First-principles data

compound  space group  system  measured  theory  result
orthorhombic GaAlBP3  No. 20  applied [010]–[001] shear of +3%  -  DFT (PBE)  directional harmonic mean hole mass ⟨1/m_h*⟩⁻¹ 0.341 m_e; energy difference ΔE with respect to the unstrained lattice 3.993 meV atom⁻¹; shear stress τ 2.464 GPa
orthorhombic LuBO3 (lutetium borate)  No. 62  external pressure of 3 GPa  -  r2SCAN meta-GGA  theoretical band-gap energy 5.49 eV
trigonal GaB2AsSb2  No. 156  -  -  DFT (PBE)  formation energy per atom 0.34 eV atom⁻¹
rhombohedral NbSiC2  No. 160  -  -  PW91  density of states N(E) averaged over approximately E_F ± 0.2 eV 0.468 states/eV per atom; Fermi velocity averaged over the Fermi surface 3.314 10⁵ m/s
monoclinic CrI2 (chromium(II) iodide)  No. 4  +4.5% (010) biaxial strain  unstrained CrI2 (Cmc21): ordered moment 2.95 μB (for Cr, 8 K, time-of-flight neutron powder diffraction)  PBE+D3(BJ)  max. atomic spin moment m_s 3.650 μB; energy difference ΔE with respect to the unstrained lattice 19.09 meV atom⁻¹; half-trace of the in-plane stress tensor (compression negative) 2.079 GPa
orthorhombic Ni2In3Al  No. 65  -  -  DFT (PBEsol)  density of states N(E) averaged over approximately E_F ± 0.4 eV 0.453 states/eV per atom
monoclinic InAl5P6  No. 8  -  -  DFT-LDA  directional harmonic mean hole mass ⟨1/m_h*⟩⁻¹ 0.317 m_e
tetragonal TiPdZn2  No. 123  in the TiNiZn2 lattice  -  DFT (PBEsol)  mean nearest-neighbor separation 2.562 Å; average of the 8 shortest interatomic distances from the Pd site 2.536 Å